Computed values

| crystal | space group | case | method | remark | result | experimental value |
|---|---|---|---|---|---|---|
| L10 RhV (101) | - | 6.5 Å film | r2SCAN+rVV10 | - | theoretical electronic band gap 0.00 eV | - |
| Ni2Pt6Nb (100) | C2/m, #12 | 11.0 Å film | PBEsol | - | density of electronic states g(E) within roughly 0.2 eV on either side of the Fermi level 0.925 states/eV per atom | - |
| Ru4Zr3Sc (10-10) | R-3m, #166 | 5.3 Å film | vdW-DF-C09 | - | density of electronic states g(E) within roughly 0.2 eV on either side of the Fermi level 0.857 states/eV per atom | - |
| SnCdYb | P-62m, #189 | - | mBEEF | 4f levels left out | theoretical electronic band gap 0.00 eV | band gap = 0 eV (a metal, no gap) |